According to r2SCAN, Hf2CoGe2 (C2/m) (at 15 GPa) has a V/N of 15 Å^3/atom.
According to PBEsol, triclinic Li2MgI4 (lithium magnesium iodide) (P-1, triclinic) (remark: doubtful) has a directionally averaged hole effective mass (harmonic mean) of 0.910 mₑ.
At the HSE06+D3 level, monoclinic C8H6S2 (P2_1/c, monoclinic) ([001] axis strained uniaxially by +1.5%) shows an a-axis lattice constant of 8.429 angstrom, a b-axis lattice constant of 5.810 angstrom, a c of 8.301 angstrom, a density of 1.441 g/cm3, a mean nearest-neighbor separation of 1.195 angstrom and a shortest H–X distance (X in the first shell) of 1.079 angstrom. Measurements on C8H6S2 (P21/c) find a = 7.734, b = 5.729, c = 8.933 Å (single crystal, 133 K, single-crystal X-ray diffraction, on the paper's own axes).
According to HSE03, orthorhombic CoSnAl2 intermetallic (Cmcm, orthorhombic) has a mean density of states in a window of roughly ±0.2 eV centred on EF of 0.305 states/eV per atom.
According to PET-OMat-S (machine-learned potential), orthorhombic V3WGe8 (vanadium tungsten germanide) (Immm, orthorhombic) has a Voigt–Reuss–Hill shear modulus of 103.3 GPa, a VRH-averaged elastic modulus E of 248.8 GPa, a Voigt-Reuss-Hill Poisson ratio ν_VRH of 0.204, a polycrystalline P-wave velocity of 5.741 km/s, a transverse acoustic velocity vT in polycrystalline form of 3.501 km/s and a Debye temperature ΘD from the average sound velocity of 466.1 K.
At the r2SCAN level, trigonal V3FeAl2C2 (vanadium iron aluminum carbide) (P3m1, trigonal) ((0001) biaxial strain, ε = -1%) shows an out-of-plane strain ε⊥ for the (0001) orientation of 0.650 %.
According to PBEsol, MgCdZn4Se6 (P3m1) has a ΔHf of -0.7 eV/atom.
At the PBEsol level, tetragonal TaWSi4 (tantalum tungsten silicide) (P4/nmm, tetragonal) shows a ΔHf of -0.5 eV/atom.
According to rVV10, rhombohedral Re2SSeTe2 (R3m, rhombohedral) has a mean density of states in a window of roughly ±0.2 eV centred on EF of 0.913 states/eV per atom, a near-EF spin polarization of 29.23 %, an elastic constant C11 of 49.59 GPa, an elastic constant C12 of 50.80 GPa, an elastic constant C13 of 28.24 GPa and an elastic constant C33 of 53.57 GPa.
According to HSE03, monoclinic Zr2MnSi2 (zirconium manganese silicide) (C2/m, monoclinic) has a calculated band gap of 0.0 eV.
According to HSE06, tetragonal U2Ir2In intermetallic (P4/mbm, tetragonal) has a mean density of states in a window of roughly ±0.2 eV centred on EF of 0.653 states/eV per atom, a near-EF spin polarization of 28.56 % and a highest spin moment of any atom of 1.859 μ_B.
According to HSE06, AuCu3-type PuAl3 (remark: not the ground state) has a calculated band gap of 0.0 eV.
According to PBEsol, orthorhombic Ti3V2Mn3 intermetallic (Immm, orthorhombic) has a mean density of states in a window of roughly ±0.2 eV centred on EF of 0.965 states/eV per atom.
According to rigid-ion Morse (force field), tetragonal BaCu2O2 (barium copper oxide) (I4_1/amd, tetragonal) ((001) biaxial strain, ε = +3%) (remark: doubtful: it relaxed to a cell whose proportions differ from the given one's by over 8%) has a V/N of 17 Å^3/atom. Experiment gives unstrained BaCu2O2 (I41/amd) a volume of 16.48 Å³/atom (diffraction).
At the PET-MAD-S 1.6 (machine-learned potential) level, rhombohedral FrRb2Ag3Sb2 (francium rubidium silver antimonide) (R-3m, rhombohedral) shows a K0 of 19 GPa.
According to rVV10, monoclinic C7H5IO2 (P2_1, monoclinic) has a directionally averaged hole effective mass (harmonic mean) of 1.726 mₑ.
According to r2SCAN, orthorhombic HfZrCdC (hafnium zirconium cadmium carbide) (Amm2, orthorhombic) has a mean density of states in a window of roughly ±0.2 eV centred on EF of 0.334 states/eV per atom.
At the SCAN+rVV10 level, C8H26Al2N4 (P-1) (at 3 GPa) shows a calculated direct band gap of 4.306 eV.
At the HSE06 level, cubic double perovskite strontium aluminum niobate ((001) biaxial strain, ε = +3%) shows a me* of 0.93 mₑ.
At the LDA level, tetragonal MnRh2Sb (manganese rhodium antimonide) (I4/mmm, tetragonal) shows an orbital moment of the most magnetic element of 0.053 μ_B.
At the PET-OMat-S (machine-learned potential) level, trigonal Cs2Li4ReO6 (cesium lithium rhenium oxide) (P-3m1, trigonal) shows a V/N of 14 Å^3/atom.
According to r2SCAN, cubic HfFe4Pd intermetallic (F-43m, cubic) has a K0 of 163 GPa.
According to HSE06, trigonal Sn5Ge10Pb (P3m1, trigonal) (remark: doubtful: it includes the strain energy of another functional's geometry) has a ΔHf of 0.1 eV/atom.
At the r2SCAN level, Ce2O2Cl5 (Cmmm) shows a V/N of 27 Å^3/atom.